Simulation summary

We ran PBE+D2 on FeAl (Pm-3m, cubic) (at 7.5 GPa) and found that its net spin moment is 0.32 μB/atom.

When Re<sub>2</sub>CoSi (F-43m, cubic) (in the Mn<sub>2</sub>CoSi lattice) is calculated with WC, the net spin moment is 0.29 μB/atom.

We ran DFT (PBE) on Cu2Sb-type Fe<sub>2</sub>As ((001)-plane biaxial strain: +1.5%, cell clamped out of plane) and found that its net spin moment is 1.13 μB/atom.

In experiments on LaCoAsO (tetragonal ZrCuSiAs-type layered oxypnictide, P4/nmm) at ambient pressure, the saturation moment per atom is 0.07 μB (powder, magnetization). We ran hybrid DFT (HSE06) on LaCoAsO (P4/nmm) (at 4 GPa) and found that its net spin moment is 0.18 μB/atom.

We ran DFT (PBE) on CoBi<sub>2</sub>GeO<sub>6</sub> (R3, rhombohedral) (under biaxial strain of -0.75% in the (0001) plane) and found that its net spin moment is 0.30 μB/atom.

When NaInFe<sub>4</sub>O<sub>8</sub> (F-43m, cubic) is calculated with DFT (LDA) (remark: not the ground state; doubtful), the net spin moment is 1.10 μB/atom.

We ran DFT (PBE) on Zr4Co2Cd5 (P2/m) and found that its net spin moment is 0.00 μB/atom.

We ran PW91 on CdMnSSe (R3m) and found that its net spin moment is 0.00 μB/atom.

When Bi<sub>2</sub>MnAlO<sub>6</sub> (P4/mmm, tetragonal) (at 8 GPa) is calculated with DFT (r2SCAN) (remark: doubtful), the net spin moment is 0.37 μB/atom.

When MnMoN2 (P-6m2) is calculated with DFT (LDA), the net spin moment is 0.00 μB/atom.

When Fe<sub>3</sub>Co<sub>2</sub>Ni<sub>7</sub> (P-4m2, tetragonal) (under biaxial strain of +1.2% in the (001) plane) is calculated with DFT (PBEsol), the net spin moment is 1.32 μB/atom.

In the lab, NiPt (disordered, Fm-3m) shows a saturation moment per atom of 0.25 μB (disordered, vibrating sample magnetometer). We ran revPBE on CuAu-type NiPt and found that its net spin moment is 0.51 μB/atom.